crystal & theory & average DOS within approximately ±0.2 eV of the Fermi level [states/eV per atom] & mean Fermi velocity ⟨v$_F$⟩ [10⁵ m/s] & unscreened plasma energy averaged over polarisation directions [eV] & bulk resistivity × MFP, directional mean [10⁻¹⁶ Ω m²] & expt. \\
\hline
α-W & PBE & 0.451 & 8.196 & 7.732 & 8.047 & plasma energy 6.41 eV (Drude fit by eye to infrared optical constants); W (Im-3m): product of resistivity and mean free path 10.1 10⁻¹⁶ Ω m² (film, by Fuchs' model, Fuchs-Sondheimer fit of resistivity against thickness) \\